{"formula": "cubic SrF2(111) surface", "sg": "Fm-3m, no. 225", "case": "t_film = 6.6 Å", "xc": "HSE06@PBE", "theoretical band gap [eV]": 8.33}
{"formula": "Sn4Se5S3", "sg": "Cm", "case": "sheet, 2 layers", "xc": "PBE+D3(BJ)", "theoretical band gap [eV]": 0.74}
{"formula": "GaSb(001) surface", "sg": "Pa-3, no. 205", "case": "t_film = 7.5 Å", "measured": "bulk GaSb (zincblende, F-43m): band gap = 0.75 eV (300 K)", "xc": "LDA", "theoretical band gap [eV]": 0.35}
{"formula": "ordered In0.5Ga0.5AlO3", "sg": "Cm, no. 8", "xc": "PBEsol", "theoretical band gap [eV]": 2.83}
{"formula": "PtNiSi2(010) surface", "sg": "Pmc21, no. 26", "case": "t_film = 11.5 Å", "xc": "PBE", "theoretical band gap [eV]": 0.00}
{"formula": "BaAl2P2(11-20) surface", "sg": "P63/mmc, no. 194", "case": "t_film = 4.0 Å", "xc": "BLYP", "theoretical band gap [eV]": 1.13}
{"formula": "Sb2S3", "case": "2D slab", "xc": "PBEsol+D3(BJ)", "theoretical band gap [eV]": 1.09}
{"formula": "MgZn2O3", "sg": "Imm2", "case": "(010) surface, 9.7 Å film", "measured": "MgZn2O3 (alloy, P63mc): band gap = 3.99 eV (film, optical transmission)", "xc": "HSE06@PBE", "theoretical band gap [eV]": 3.49}